How well do first-principles methods describe Tutton's salt K2Fe(SO4)2·6H2O?

### Density
| source | value | notes |
|---|---|---|
| r2SCAN+U | 2.2 g/cm³ | calculated |
| lab | 2.169 g/cm³ | monoclinic |
| lab | 2.17 g/cm³ | - |

### Volume
| source | value | notes |
|---|---|---|
| r2SCAN+U | 10.58 Å³/atom | calculated |
| lab | 10.75 Å³/atom | diffraction |
| lab | 10.69 Å³/atom | 295 K, diffraction |
| lab | 10.72 Å³/atom | 298 K, diffraction |